Cu2GaAlO4 (space group P-3m1), on the lattice of Cu2InAlO4
functional: PBE
remark: doubtful
hole eff. mass (directional harmonic avg.): 4.092 m_e

B2 CsI
functional: TPSS
volume: 51 A^3/atom
experiment: volume = 47.62 Å³/atom (diffraction)